Simulation summary

SnSiO<sub>4</sub> (010) in Cmmm, #65 (12.9 Å thick layer) was studied in PBE0@PBE, where its ionization energy equals 8.98 eV.
The (11-20) surface of Mg2BeCd2Te5 in R3m (9.0 Å film) was studied in r2SCAN+rVV10, where its ionization energy equals 5.83 eV.
In experiments on GaSe (phase not stated), the ionisation energy is 5.4 eV. A two-dimensional crystal of 4H-GaSe (layer count 2) was studied in vdW-DF2, where its ionization energy equals 5.60 eV.
As measured, TiO2 (P42/mnm) has an ionisation energy of 7.36 eV (single crystal, (001) face, photoelectron spectroscopy). rutile TiO<sub>2</sub> (100) in P4<sub>2</sub>/mnm, #136 (6.9 Å thick layer) was studied in GGA-PBE, where its ionization energy equals 7.81 eV.
Within PBEsol+D3(BJ), AlIn<sub>2</sub>NP<sub>2</sub> (11-20) in P3m1, #156 (7.7 Å thick layer) is found to have an ionization energy of 5.25 eV.
Within DFT-LDA, ferroelectric orthorhombic HfO<sub>2</sub> (100) (5.2 Å thick layer) is found to have an ionization energy of 7.61 eV.
Within r2SCAN+D3(BJ), Li<sub>5</sub>NCl<sub>2</sub> (11-20) in R-3m, #166 (5.4 Å thick layer) is found to have an ionization energy of 3.15 eV.
Within r²SCAN, ZnCdTe<sub>2</sub> (11-20) in P3m1, #156 (6.6 Å thick layer) is found to have an ionization energy of 5.70 eV.
Within GGA-PBEsol, B1 ScN (110) (9.5 Å thick layer) is found to have an ionization energy of 3.37 eV.
Sn<sub>2</sub>SeTe (11-20) in R-3m, #166 (4.4 Å thick layer) was studied in GGA-PBE, where its ionization energy equals 4.77 eV.
B1 YN (110) (6.9 Å thick layer) was studied in HSE06@PBE, where its ionization energy equals 3.55 eV.
Within HSE03, Cd<sub>2</sub>Ba<sub>3</sub>Sb<sub>4</sub> (010) in C2/m, #12 (9.9 Å thick layer) is found to have an ionization energy of 3.49 eV.